[MACE-MPA-0 (machine-learned potential)] Ba2ZrSnO6 in P4/mmm, +2% uniaxial strain along [110]: strain-induced change in total energy = 3.868 meV atom⁻¹, applied uniaxial stress (σ > 0 for tension) = 4.001 GPa
[PBE] SbMnO3 in I4mm, no. 107 (remark: doubtful: it includes the strain energy of another functional's geometry): formation energy = -1.25 eV atom⁻¹
[PBE+rVV10L] cubic perovskite PbSnO3 in Pm-3m: calculated direct gap Eg,dir = 2.194 eV; vs expt.: PbSnO3 (Fd-3m): band gap 2.8 eV (powder, UV-vis diffuse reflectance)
[r2SCAN] Li2Ga in Cmcm, no. 63 (remark: doubtful): b-axis length = 9.337 Å, average nearest-neighbor distance ⟨dNN⟩ = 2.624 Å, distance from lithium to the closest atom in its first coordination shell = 2.637 Å; vs expt.: a = 4.562, b = 9.542, c = 4.364 Å (diffraction, on the paper's own axes)